Simulation summary

BLYP run on Pb₃BeN₂O [P4/mmm] finished: V/N = 18 Å^3/atom
PBEsol run on ordered Sr₀.₂₅Ca₀.₇₅S [R3̄m] finished: V/N = 23 Å^3/atom
PET-OMat-S (machine-learned potential) run on Ni₂CuGa [P4/mmm], under +2.25% shear between [110] and [001] (remark: without LO-TO splitting) finished: highest phonon wavenumber at q = 0 (without LO–TO splitting) = 271 cm⁻¹
vdW-DF2 run on Rh₂Co₄AlGa₅ [I4/mmm] finished: density of states N(E) averaged over approximately E_F ± 0.4 eV = 0.467 states/eV per atom, spin polarization around the Fermi energy = 13.33 %, maximum local spin moment = 0.284 Bohr magnetons
rVV10 run on Tl2ICl [Amm2], -0.5% biaxial strain in the (001) plane finished: V/N = 36 Å^3/atom
AM05 run on cubic ZrN, under +2.25% shear between [001] and [110] finished: lowest zone-center optical phonon frequency (negative if imaginary) = 491.3 cm⁻¹
LDA run on Rb₄HClBr₂ [P2/m] finished: lowest zone-center optical phonon frequency (negative if imaginary) = 31.76 cm⁻¹
PBEsol run on LaRu2GeP [I4mm], +2% biaxial strain in the (001) plane, other dimensions held (remark: without LO-TO splitting) finished: highest phonon wavenumber at q = 0 (without LO–TO splitting) = 340 cm⁻¹
rev-vdW-DF2 run on TeS₂ [C2], +2.4% equibiaxial strain in (100) (remark: doubtful: it relaxed to a cell whose proportions differ from the given one's by over 8%) finished: strain energy = 4.365 meV atom⁻¹, average in-plane stress (tensile positive) = 1.166 GPa
r2SCAN run on HgTl2PbBr4 [C2/m], -2.25% biaxial strain in the (010) plane finished: V/N = 34 Å^3/atom
PBEsol run on LaNbO4 [I41/a], -1.5% uniaxial strain along [001] (remark: without LO-TO splitting) finished: highest phonon wavenumber at q = 0 (without LO–TO splitting) = 790 cm⁻¹; vs experiment: LaNbO4 (C2/c): highest zone-centre phonon = 803 cm⁻¹ (at room temperature, by Raman spectroscopy, on a polycrystal)
r2SCAN run on YZr3N4 [Pm-3m] finished: V/N = 13 Å^3/atom
rVV10 run on Ge₄S₂Se₅Te [P3m1] finished: density of states N(E) averaged over approximately E_F ± 0.4 eV = 0.416 states/eV per atom
vdW-DF2 run on MgBiSbF₈ [Cm] finished: electron effective mass = 1.82 m₀
HSE06 run on ordered ZnSe₀.₂Te₀.₈ [Imm2] finished: theoretical direct band gap = 2.054 eV
r2SCAN+D3(BJ) run on TeSe₂ [R3̄m], +1% equibiaxial strain in (0001) finished: ε_⊥ (normal to the (0001) plane) = -0.904 %